formula & space group & system & functional & remark & result & experimental value \\
\hline
ordered Zr$_{0.25}$Ti$_{0.75}$O$_{2}$ & #6 & -1.2% uniaxial strain along [010] & DD-RSH-CAM & - & calculated minimum direct energy gap 5.358 eV & - \\
FrKNaAs & P-3m1 & - & r2SCAN & - & ΔH$_{f}$ -0.47 eV/atom & - \\
Ag$_{3}$Mn$_{3}$VS$_{8}$ & #166 & +1.5% biaxial strain in the (0001) plane & BEEF-vdW & - & total magnetic moment per atom 0.86 μB per atom & - \\
CsY$_{2}$TlTe$_{4}$ & #187 & +2.4% biaxial strain in the (0001) plane & r2SCAN & - & V/N 38.5 Å^3/atom & - \\
MgCdZn$_{4}$O$_{6}$ & #156 & - & PBEsol & - & V/N 12.5 Å^3/atom & - \\
IrPt$_{5}$ & #12 & at 8 GPa & LDA & - & electronic density of states near the Fermi level (within about 0.2 eV) 1.543 states/eV per atom & - \\
Pb$_{2}$CuWO$_{6}$ & #12 & - & WC & - & total magnetic moment per atom 0.00 μB per atom & - \\
ordered In$_{0.5}$Ga$_{0.5}$P$_{0.5}$Sb$_{0.5}$ & #115 & - & HSE06 & - & calculated minimum direct energy gap 0.437 eV & - \\
PuS (plutonium monosulfide) & #194 & started as wurtzite & SOGGA & - & ΔH$_{f}$ -1.55 eV/atom & PuS (Fm-3m): formation enthalpy -105 kcal/mol (298 K) \\
Au$_{2}$GaSe$_{3}$ & #9 & - & MACE-MPA-0 (machine-learned potential) & without LO-TO splitting & highest Γ-point phonon frequency 207 cm⁻¹ & - \\
hexagonal tungsten carbide & #187 & -1.5% biaxial strain in the (11-20) plane & LDA & - & V/N 9.9 Å^3/atom & unstrained WC (P-6m2): volume 10.38 Å³/atom (300 K, diffraction) \\
AgSbS$_{2}$ (silver antimony sulfide) & #166 & - & r2SCAN & - & ΔH$_{f}$ -0.20 eV/atom & AgSbS2 (phase not stated): formation enthalpy -103 kJ/mol, or -0.267 eV/atom (298 K, EMF) \\
Fe$_{3}$B (triiron boride) & #62 & +2% biaxial strain in the (010) plane, other dimensions held & r2SCAN & - & total magnetic moment per atom 1.85 μB per atom & - \\
Y$_{2}$SbTe & #123 & - & PBEsol & - & calculated electronic band gap 0.00 eV & - \\
Mn$_{2}$Ni$_{2}$Au & #127 & on the lattice of Ti2Ni2Au & PBEsol & - & electronic density of states near the Fermi level (within about 0.2 eV) 0.826 states/eV per atom; spin polarization P close to the Fermi level -16.97 %; largest local magnetic moment (spin contribution) 3.507 μ_B & - \\
Sr$_{2}$Pd$_{4}$ZnPb$_{3}$ & #115 & - & HSE06 & - & ΔH$_{f}$ -0.62 eV/atom & - \\
RbCaLuF$_{6}$ & #174 & - & PBEsol & - & bulk elastic modulus 79 GPa & - \\
Ir$_{3}$Co & #44 & spins up-up-down & HSE06 & - & total magnetic moment per atom 0.25 μB per atom & - \\
Pt3Ag5 & R-3m & - & EAM (force field) & - & Hill-averaged shear modulus G$_{H}$ 52.04 GPa; Young's modulus (Voigt–Reuss–Hill average) 141.8 GPa; elastic modulus C$_{11}$ 277.1 GPa; elastic modulus C$_{12}$ 148.3 GPa; elastic modulus C$_{13}$ 121.3 GPa; elastic modulus C$_{33}$ 224.3 GPa & - \\
Np (neptunium) & #129 & +2.4% biaxial strain in the (001) plane & SevenNet-l3i5 (machine-learned potential) & - & strain energy 15.06 meV/atom; average in-plane stress (tensile positive) 5.678 GPa & - \\
CIN & #59 & at 1.5 GPa & rVV10 & doubtful & electron effective mass m* 1.77 m0 & - \\
Nb$_{2}$WReSe$_{8}$ & #25 & - & HSE06 & - & total magnetic moment per atom 0.16 μB per atom & - \\
Pt$_{3}$O$_{4}$ (platinum(II,IV) oxide) & #223 & - & HSE06 & - & calculated electronic band gap 0.00 eV & - \\
HgCoC$_{4}$N$_{4}$Se$_{4}$ & #82 & - & r2SCAN & doubtful: it relaxed to a cell whose proportions differ from the given one's by over 8% & directionally averaged hole effective mass (harmonic mean) 2.938 m0; largest local magnetic moment (spin contribution) 2.479 μ_B & - \\
In$_{2}$Ti$_{2}$O$_{7}$ & #12 & -2% biaxial strain in the (001) plane & vdW-DF & - & strain energy 6.451 meV/atom; average in-plane stress (tensile positive) -3.628 GPa & - \\
NiPd$_{3}$ & #129 & - & WC & - & total magnetic moment per atom 0.26 μB per atom & - \\
ZnNi$_{5}$ & #65 & - & SevenNet-0 (machine-learned potential) & - & V/N 11.2 Å^3/atom & - \\
NiSe2 & C2/m & +3.6% biaxial strain in the (001) plane & r2SCAN & - & electronic density of states near the Fermi level (within about 0.2 eV) 0.537 states/eV per atom; strain energy 21.24 meV/atom; average in-plane stress (tensile positive) 5.007 GPa & - \\
ordered NiS$_{0.5}$Se$_{0.5}$ & #115 & - & r2SCAN & - & V/N 17.0 Å^3/atom & - \\
TiMnFePt & #47 & +2.4% uniaxial strain along [001] & AM05 & - & total magnetic moment per atom 1.13 μB per atom & - \\
Ag$_{2}$Cu$_{7}$Sn$_{3}$ & #156 & - & TM & doubtful: it includes the strain energy of another functional's geometry & ΔH$_{f}$ 0.04 eV/atom & - \\
ordered BaSn$_{0.5}$Ge$_{0.5}$O$_{3}$ & #123 & +1.2% biaxial strain in the (001) plane & optB86b-vdW & doubtful: the gap is so narrow that the bands may be crossed or inverted & calculated minimum direct energy gap 0.397 eV & - \\